[DFT-r2SCAN] Zr2GaSb3 [P-4m2]: atomic volume = 23 A^3/atom
[r²SCAN+rVV10] monoclinic barium aluminum selenide (Ba2AlSe4) [P21/c]: atomic volume = 30 A^3/atom
[DFT-r2SCAN] full-Heusler Ga2LiRh: atomic volume = 14 A^3/atom [measured: volume = 13.55 Å³/atom (diffraction)]
[DFT-r2SCAN] orthorhombic yttrium dialuminide (YAl2) [Cmmm]: atomic volume = 21 A^3/atom